Calculated properties

CoNi$_{2}$Al$_{3}$ (P$\bar{3}$m1, trigonal) | r2SCAN meta-GGA | incompressibility 183 GPa
Co3RuNi4Si4 (P-1), +2% biaxial strain in the (100) plane | r2SCAN+SOC | DOS within ~0.4 eV of E$_{F}$ 0.792 states/eV per atom
Ti$_{3}$W$_{2}$Rh (P4/mmm, tetragonal) | OFR2 | DOS within ~0.4 eV of E$_{F}$ 0.991 states/eV per atom
PbGeSi (P$\bar{3}$m1, trigonal) | rMS-RPBEl (remark: doubtful: it includes the strain energy of another functional's geometry) | formation energy per atom 0.19 eV/atom
FeCoPtNi (Pmmm, orthorhombic) | GGA-PBEsol | magnetic moment per atom 1.38 μB per atom; vs measured: Fe0.25Co0.25Ni0.25Pt0.25 (alloy, Fm-3m): saturation moment per atom = 1.464 μB (magnetization isotherm at 50 K)
Ca2CrAs3 (P-1) | r2SCAN meta-GGA | DOS within ~0.4 eV of E$_{F}$ 0.411 states/eV per atom | G$_{VRH}$ 18.95 GPa | E$_{Hill}$ 49.87 GPa | Poisson's ratio ν$_{H}$ in the Hill approximation 0.316 | longitudinal sound speed in the polycrystalline material 4.061 km s⁻¹ | transverse acoustic velocity v$_{T}$ in polycrystalline form 2.106 km s⁻¹
SnZnGe$_{2}$O$_{6}$ (R3, rhombohedral), R3 order with 100% unlike pairs | r2SCAN meta-GGA | DOS within ~0.4 eV of E$_{F}$ 0.117 states/eV per atom
ScAg2O4 (I41/a) | GGA-PBEsol | formation energy per atom -1.30 eV/atom
ruthenium disulfide (RuS$_{2}$) (P4$_{2}$/mnm, tetragonal) | LAK | DOS within ~0.2 eV of E$_{F}$ 0.383 states/eV per atom
Mg5HgS4Te2 (P3m1) | GGA-PBEsol | Debye temperature from elastic constants 218.6 K
Zn$_{5}$HgSSe$_{5}$ (R3, rhombohedral) | r2SCAN meta-GGA | electron effective mass m* 0.12 m0
Fe$_{3}$Pt$_{4}$In (Pmmm, orthorhombic) | DFT-LDA | calculated band-gap energy 0.00 eV
YAgSe$_{2}$ (C2/m, monoclinic), +3% biaxial strain in the (100) plane | PET-MAD-S 1.6 (machine-learned potential) | E$_{strain}$ 11.70 meV atom⁻¹ | ⟨σ$_{∥}$⟩ (tension positive) 2.295 GPa
VRh (P4/mmm), at 6 GPa | rMS-RPBEl | DOS within ~0.2 eV of E$_{F}$ 1.027 states/eV per atom | mean carrier speed at the Fermi energy 4.555 10⁵ m/s
Ta$_{7}$Co (Im$\bar{3}$m, cubic) | r2SCAN meta-GGA | DOS within ~0.2 eV of E$_{F}$ 1.017 states/eV per atom
Ti$_{7}$Bi (I4/mmm, tetragonal), +3% biaxial strain in the (110) plane, other dimensions held | r2SCAN meta-GGA | average distance from each atom to its closest neighbor 2.883 angstrom | distance from bismuth to the closest atom in its first coordination shell 2.882 angstrom | maximum first-shell Bi–neighbour separation r$_{max}$ 3.172 angstrom
GdSH (P$\bar{6}$m2, hexagonal) | MACE-MPA-0 (machine-learned potential) | wavenumber of the lowest-lying optical phonon at the Brillouin zone centre (negative if imaginary) 201.9 cm-1
Bi2GeN (P63/mmc) | MACE-MPA-0 (machine-learned potential) (remark: without LO-TO splitting) | maximum zone-center phonon frequency (no LO-TO splitting) 130 cm-1
tantalum phosphide (TaP) (I4$_{1}$md, tetragonal), +1.5% biaxial strain in the (100) plane | r2SCAN meta-GGA | volume 16.0 A^3/atom
MgZrPdCd (F$\bar{4}$3m, cubic) | PET-OMat-S (machine-learned potential) | G$_{VRH}$ 31.06 GPa | E$_{Hill}$ 84.01 GPa | elastic tensor component C$_{11}$ 117.4 GPa | elastic tensor component C$_{12}$ 83.61 GPa | elastic tensor component C$_{44}$ 46.62 GPa | Poisson's ratio ν$_{H}$ in the Hill approximation 0.352
CrTa$_{2}$NbN$_{4}$ (R3m, rhombohedral) | PBEsol+DMFT | largest long-lived d-shell local moment in the paramagnetic state 2.533 μ_B | maximum short-time (τ = 0) d-shell moment 2.849 μ_B
LuInOSe2 (P4/nmm) | HSE06 hybrid DFT | calculated direct band gap 1.485 eV
Co$_{3}$Cu$_{5}$ (P4/mmm, tetragonal) | r2SCAN meta-GGA | volume 11.3 A^3/atom
V$_{2}$InGe (P4/mmm, tetragonal) | r2SCAN meta-GGA | spectral reflectance at 589 nm 58.55 % | optical constant n at 589 nm 3.235 | k (589 nm) 3.644 | optical constant n at 193 nm 1.350 | k (193 nm) 2.871